First-principles data

r2SCAN meta-GGA gives a substitutional Bi impurity at the Ta site in cubic perovskite KTaO$_3$ (1 in 8) a calculated largest eigenvalue gap in the neighborhood of the Fermi level of 1.355 eV and a calculated ε(lowest unoccupied) − ε(highest occupied) of 1.355 eV. In experiments on undoped KTaO3 (Pm-3m), the band gap is 3.5 eV (powder, diffuse reflectance).